Simulation summary

With DFT (PBEsol), we obtain for Mn3FeBC3 (space group Pm) a bulk modulus B of 224 GPa.
Calculations on a neutral vacant germanium site (next to 3 Ge and 1 Si) in ordered Sn₀.₁₂₅Ge₀.₆₂₅Si₀.₂₅ (space group Pmm2, orthorhombic) (32-atom supercell, referenced to the pure elements) with MACE-MPA-0 (machine-learned potential) yield an E_form of 1.96 eV.
Calculations on a (100)-oriented surface of TiIr₂ (space group Cmmm, orthorhombic) (7.7 Å thick layer) with DFT-LDA yield an electronic density of states near the Fermi level (within about 0.2 eV) of 0.872 states/eV per atom.
Calculations on a tungsten-on-scandium substitution in Sc₂NO (space group R3̄m, rhombohedral) (1-in-26 replacement) with DFT (PBEsol) yield a substitution energy E_sub of 4.34 eV.
Calculations on a neutral vacant manganese site in MnAu₄Al₂ (space group I4/mmm, tetragonal) (28-site supercell) with N12 yield an electronic density of states near the Fermi level (within about 0.4 eV) of 0.475 states/eV per atom, a degree of spin polarisation around EF of -5.24 % and a maximum local spin moment of 3.331 μ_B.
Calculations on a (010)-oriented surface of La₅FeAg₂ (space group Pbam, orthorhombic) (12.2 Å thick layer) with HISS yield an electronic density of states near the Fermi level (within about 0.2 eV) of 0.728 states/eV per atom.
Calculations on a neutral O interstitial in RuCuZn2 (space group C2/m) (36-atom cell, from the pure elements) with BEEF-vdW (remark: doubtful: it includes the strain energy of another functional's geometry) yield an E_form of 0.20 eV.
Calculations on a hafnium-on-zirconium substitution (8-fold site) in Zr₅Pb₃ (space group P6₃/mcm, hexagonal) (10% Hf-doped) with HSE06 hybrid DFT yield an electronic density of states near the Fermi level (within about 0.4 eV) of 0.444 states/eV per atom.
With PET-OMat-S (machine-learned potential), we obtain for Na₂LaYTe₄ (space group P2/m, monoclinic) a shear modulus (VRH average) of 15.73 GPa, a Young's modulus (Voigt–Reuss–Hill average) of 39.65 GPa, a Poisson's ratio νH in the Hill approximation of 0.261, a vL (polycrystal) of 3.172 km/s, a speed of sound (shear waves, polycrystal) of 1.804 km/s and a Debye characteristic temperature from elastic data of 184.9 K.
Calculations on LiNbO3-type ZnSnO₃ with rigid-ion Morse (force field) yield a bulk modulus B of 180 GPa.
Calculations on Ba3V2O8 (space group R-3m) with HSE06 hybrid DFT yield a calculated widest band gap in the vicinity of the Fermi level of 5.347 eV and a calculated occupied-unoccupied gap of 5.347 eV. As measured, Ba3V2O8 (R-3m) has a band gap of 3.8 eV (powder, diffuse reflectance).
Calculations on Y₂Pt₃Cu (space group P6₃/mmc, hexagonal) with r2SCAN meta-GGA yield a length of lattice vector a of 5.494 Å, a unit-cell edge length c of 8.292 Å, a mass per unit volume of 12.67 g/cc, a mean nearest-neighbor separation of 2.742 Å and a minimum interatomic distance of 2.608 Å.
Calculations on ordered W₀.₅Mo₀.₅Te₂ (space group Cmm2, orthorhombic) with rev-vdW-DF2 yield a directionally averaged hole effective mass (harmonic mean) of 1.493 m_0.
With r2SCAN meta-GGA, we obtain for CsLi5Bi2 (space group P3m1) an enthalpy of formation of -0.57 eV atom⁻¹.
Calculations on a neutral Ru vacancy in K2RuBr6 (space group Fm-3m) (36-atom cell) with HSE06 hybrid DFT yield a total magnetic moment per cell of 10 μ_B and a maximum local spin moment of 1.684 μ_B.
Calculations on Cs2LiAgBr3Cl (space group P4mm) with HSE06 hybrid DFT yield an enthalpy of formation of -1.59 eV atom⁻¹.
With r2SCAN meta-GGA, we obtain for a (010)-oriented surface of Al₅NAs₄ (space group Cm, monoclinic) (7.7 Å thick layer) a surface formation energy of 0.69 J m⁻².
Calculations on a (100)-oriented surface of V₅Sn (space group Cmmm, orthorhombic) (4.3 Å thick layer) with DFT (PBEsol) yield a surface formation energy of 2.19 J m⁻².
Calculations on a copper-on-zinc substitution (3-fold site) in Sr₂PdZn₅ (space group P2₁/m, monoclinic) (1-in-20 replacement) with HSE03 yield an electronic density of states near the Fermi level (within about 0.4 eV) of 0.415 states/eV per atom.
With r2SCAN meta-GGA, we obtain for a (110)-oriented surface of Rb₂PtH₆ (space group Fm3̄m, cubic) (11.9 Å thick layer) an ionization potential (IP) of 5.75 eV.
Calculations on a two-dimensional structure of InGaS₂Se (space group Cmc2₁, orthorhombic) (2-layer) with PET-OMAD-S+D3(BJ) (machine-learned potential) yield an energy of cleavage of 0.51 J m⁻².
With SevenNet-l3i5 (machine-learned potential), we obtain for a (001)-oriented surface of SrNiGe₂ (space group Cmcm, orthorhombic) (8.3 Å thick layer) a surface formation energy of 0.68 J m⁻².
With optB88-vdW, we obtain for ordered Sr₀.₇Ca₀.₃ (space group P1̄, triclinic) an electronic density of states near the Fermi level (within about 0.2 eV) of 1.212 states/eV per atom.
Calculations on an iron-on-molybdenum substitution in ZrWMo₂S₈ (space group P6̄m2, hexagonal) (1-in-6 replacement) with OFR2 (remark: doubtful: it includes the strain energy of another functional's geometry) yield a substitution energy E_sub of 3.00 eV.